Computed values

fcc cobalt by GGA-PBE -> atomic volume 10.9 Å³ per atom [experimental value: volume 11.13 Å³/atom (291 K, diffraction)]
Cd2SeTe (P3m1) by GGA-PBE -> atomic volume 32.9 Å³ per atom
Al2CaO6Zr (R32), under 4.5 GPa pressure by GGA-PBEsol -> atomic volume 9.6 Å³ per atom
Al2LuO6Y (P-3m1), (0001) plane strained biaxially by +1% by MACE-MPA-0 (machine-learned potential) -> atomic volume 11.8 Å³ per atom
Ba2O6PbTi (Amm2), (001) plane strained biaxially by +3% by GGA-PBE -> atomic volume 15.7 Å³ per atom
CdSn3O4 (Pmm2), at 4.5 GPa by PBE+D3(BJ) -> atomic volume 15.6 Å³ per atom
BaGa2As2 (P21/c) by GGA-PBEsol -> atomic volume 25.3 Å³ per atom [experimental value: volume 25.62 Å³/atom (200 K, diffraction)]
niobium disulfide (P-3m1) by r2SCAN+rVV10 -> atomic volume 19.4 Å³ per atom
HfO4Zr (C2) by GGA-PBE -> atomic volume 30.6 Å³ per atom
hexagonal molybdenum phosphide by PET-MAD-S 1.6 (machine-learned potential) -> atomic volume 14.4 Å³ per atom [experimental value: volume 14.35 Å³/atom (diffraction)]
BaO6PbSrZr (Pmmm) by MACE-MPA-0 (machine-learned potential) -> atomic volume 15.6 Å³ per atom
A15 Mo3Ga (Pm-3n), at 4.5 GPa by GGA-PBEsol -> atomic volume 14.6 Å³ per atom [experimental value: Mo3Ga (Pm-3n) at ambient pressure: volume 15.05 Å³/atom (35 K, diffraction)]
Ga3P2As (P3m1), +1.6% biaxial strain in the (0001) plane by GFN1-xTB (tight binding) -> atomic volume 23.5 Å³ per atom
cubic barium zirconate (Pm-3m), -1.2% uniaxial deformation along [111] by GGA-PBEsol -> atomic volume 14.6 Å³ per atom [experimental value: unstrained BaZrO3 (Pm-3m): volume 14.73 Å³/atom (diffraction)]
BaNbO6PbZr (F-43m) by GGA-PBEsol -> atomic volume 13.8 Å³ per atom
rock-salt sodium bromide, under 3 GPa pressure by GGA-PBEsol -> atomic volume 23.3 Å³ per atom [experimental value: NaBr (Fm-3m) at ambient pressure: volume 26.64 Å³/atom (diffraction)]